When monoclinic Cu₂CdSiTe₃Se (Cm, No. 8) is calculated with r2SCAN+rVV10, the shear modulus G is 24 GPa and the modulus of elasticity is 63 GPa.

When CaTcO3 (Pnma) is measured, the volume is 11.56 Å³/atom (293 K, diffraction). We ran r²SCAN on CaTcO3 (Pnma) and found that its atomic volume is 12 Å^3/atom.

When tetragonal Pd-Cu-Ga compound PdCu₃Ga₈ (P4/mmm, No. 123) is calculated with r²SCAN, the shear modulus G is 41 GPa and the modulus of elasticity is 109 GPa.

When triclinic ordered AgCd₀.₅Zn₁.₅GaS₄ (P1, No. 1) is calculated with r2SCANh (remark: without LO-TO splitting), the ω_max(Γ) is 367 cm^-1.

Experiment gives SnS (Pnma) a band gap of 1.06 eV (single crystal, XPS and inverse photoemission). We ran DD-r2SCANH with spin-orbit coupling on orthorhombic SnS (tin sulfide) (Pnma, No. 62) and found that its calculated band gap is 1.0 eV.

When ErAsSe (Pnma) is calculated with r²SCAN, the atomic volume is 22 Å^3/atom.

When monoclinic Na₂FeAlSi₄O₁₂ (C2, No. 5) is calculated with r2SCAN+U (on a learned potential's structures, which DFT didn't relax again where its forces were small, with any size correction from that potential's own relaxations), the diffusion barrier of interstitial copper along the most favourable path is 0.84 eV.

We ran r²SCAN on rhombohedral AgGeAsS (R3m, No. 160) and found that its density is 5.16 g cm⁻³, its formation energy ΔE_cp relative to the most competing phases is 44 meV/atom, its E_coh per atom is 3.29 eV per atom and its D(E_F) is 0.03 per eV per atom.

We ran the study of a defect (r2SCAN, against HSE06's band edges) on titanium on the tungsten site (TiW) in orthorhombic ordered W₀.₅Mo₀.₅O₃ (Amm2, No. 38) and found that its ΔE_f of the defect at midgap under optimal growth conditions for its formation is 2.35 eV.

We ran the study of a defect (r2SCAN, against HSE06's band edges) on vanadium on the tellurium site in rhombohedral Si₁₉Te₈ (R3c, No. 161) and found that its ΔE_f of the defect at midgap under optimal growth conditions for its formation is 2.93 eV.

We ran r²SCAN on monoclinic La₂ZnGaC₂ (lanthanum zinc gallium carbide) (Cm, No. 8) and found that its bulk modulus B is 73 GPa.

When monoclinic Lu₆Ge₄O₁₇ (P2/c, No. 13) is calculated with DD-RSH-CAM with spin-orbit coupling, the calculated band gap is 7.2 eV.

We ran r²SCAN on a (1 1 2) slab of triclinic ordered SrHf₀.₇₅Ti₀.₂₅O₃ (P1̄, No. 2) and found that its surface energy per unit area is 1.4 J/m2.

When orthorhombic Rb₃Y(BO₃)₂ (Pnnm, No. 58) is calculated with an optimally tuned hybrid (PBE-based), the tuned fraction of short-range exact exchange is 32.0 % and the spread of the Wannier function used for tuning is 2.24 Å².

We ran r²SCAN on a helium interstitial defect (Heᵢ) in orthorhombic PbO₂ (lead oxide) (Pnma, No. 62) and found that its binding energy of a single interstitial He atom is -0.78 eV, its change in cell volume induced by one extra helium atom is 4.7 Å³ and its total magnetic moment of the cell with one extra He atom relative to the pristine cell is 0.00 μB.

When sodium on the strontium site (NaSr) in tetragonal Sr₄Ti₃O₁₀ (strontium titanium oxide) (I4/mmm, No. 139) is calculated with the study of a defect (r2SCAN, against HSE06's band edges, with one trapped carrier's self-interaction removed), the ΔE_f of the defect at midgap under optimal growth conditions for its formation is 0.28 eV.

We ran r²SCAN on KIr2O6 (P-31m) (remark: the magnetic order is undecided) and found that its maximum local magnetic moment is 0.19 μB, its saturation magnetization is 0.00 T, its magnitude of the spin polarization at the Fermi level is 0.00 % and its energy advantage of parallel spin alignment over the best alternative arrangement is -1 meV per magnetic atom.

We ran PBEsol on orthorhombic Tm₂TiO₅ (thulium titanium oxide) (Pnma, No. 62) and found that its f-electron excitation energy to the unoccupied bands in the Hubbard-I approximation is 6.4 eV.

When cubic Mg-Cu-In compound MgCu₄In (F4̄3m, No. 216) is calculated with PBEsol, the atomic volume is 14 Å^3/atom.

Measurements on KVO3 (Pbcm) find a bulk modulus of 84.7 GPa (single crystal, isothermal, linear P-V fit, single-crystal XRD). We ran r²SCAN on KVO3 (Pbcm) and found that its bulk modulus B is 32 GPa.

When hexagonal Ho-Ni-Al compound HoNiAl (P6̄2m, No. 189) is calculated with r²SCAN (remark: 4f levels left out), the calculated band gap is 0.0 eV.

When monoclinic BaBi₂O₄ (barium bismuth oxide) (C2/c, No. 15) is calculated with HSE06, the calculated band gap is 3.9 eV.

As measured, Ca5Al6O14 (Cmc21) has a density of 3.067 g/cm³ (X-ray density). When C5A3 (Ca₅Al₆O₁₄) is calculated with r²SCAN, the density is 3.06 g cm⁻³, the formation energy ΔE_cp relative to the most competing phases is 0 meV/atom and the E_coh per atom is 6.18 eV per atom.

When a neutral sulfur vacancy (VS) in monoclinic BiS₂ (bismuth sulfide) (C2/m, No. 12) (μ_S at the S-rich limit) is calculated with r2SCAN+rVV10, the defect formation enthalpy ΔH_f is 0.7 eV.